{"compound": "RuV2WO10", "space_group": "Pmn21", "method": "DFT-PBE", "density of states within about 0.4 eV of the Fermi level [states/eV per atom]": 0.281}
{"compound": "cubic Co3NiSi8", "space_group": "Pm-3m", "method": "DFT-PBE", "lattice constant a [Å]": 5.370}
{"compound": "monoclinic Bi2Se3", "space_group": "C2/m", "experiment": "Bi2Se3 (R-3m): bulk modulus = 32.9 GPa (powder, equation-of-state fit)", "method": "SevenNet-l3i5+D3(BJ) (machine-learned potential)", "bulk modulus [GPa]": 32}
{"compound": "monoclinic TaNbC2", "space_group": "C2/m", "system": "(100) slab, 15.7 Å film", "method": "DFT-PBEsol", "surface energy [J/m²]": 3.53}
{"compound": "trigonal Be2BiI", "space_group": "P3m1", "system": "(11-20) slab, 6.2 Å film", "method": "DFT-PBEsol", "remark": "doubtful: the cells may differ in a second way, such as a distortion that only some of them made, so their differences needn't come from the stated change", "surface energy [J/m²]": -0.11}
{"compound": "rhombohedral InAlPSb", "space_group": "R3m", "system": "neutral point defect V_Al, 28-atom cell", "method": "DFT-r2SCAN", "mean outward shift of the defect site's first shell of neighbours [Å]": -0.309, "largest shift of a host atom [Å]": 0.373}
{"compound": "InGa2P2As", "system": "film with its surfaces parallel to the (100) planes, about 8 Å thick (on the ordered crystal's own axes), with Sb for the outermost As", "method": "HSE06@PBE", "computed band gap [eV]": 1.79}
{"compound": "ε-Ag3Sn", "method": "r2SCAN+rVV10", "density of states within about 0.2 eV of the Fermi level [states/eV per atom]": 0.256}
{"compound": "rutile-type MoO2", "method": "DFT-r2SCAN", "density of states within about 0.2 eV of the Fermi level [states/eV per atom]": 0.279}
{"compound": "Ti2CO", "space_group": "R-3m", "system": "F substituting for O, 1 in 7", "method": "DFT-PBEsol", "lattice constant a [Å]": 3.017, "lattice constant c [Å]": 15.10, "mean distance from the doped site to its 6 nearest neighbours [Å]": 2.304, "change in volume per atom [%]": 1.321}
{"compound": "orthorhombic ZrTiO4", "space_group": "Pmn2_1", "system": "(100) slab, 7.8 Å film", "method": "DFT-PBEsol", "surface energy [J/m²]": 0.49}
{"compound": "trigonal TiTa2", "space_group": "P-3m1", "system": "(0001) slab, 5.7 Å film", "method": "DFT-PBEsol", "surface energy [J/m²]": 2.84}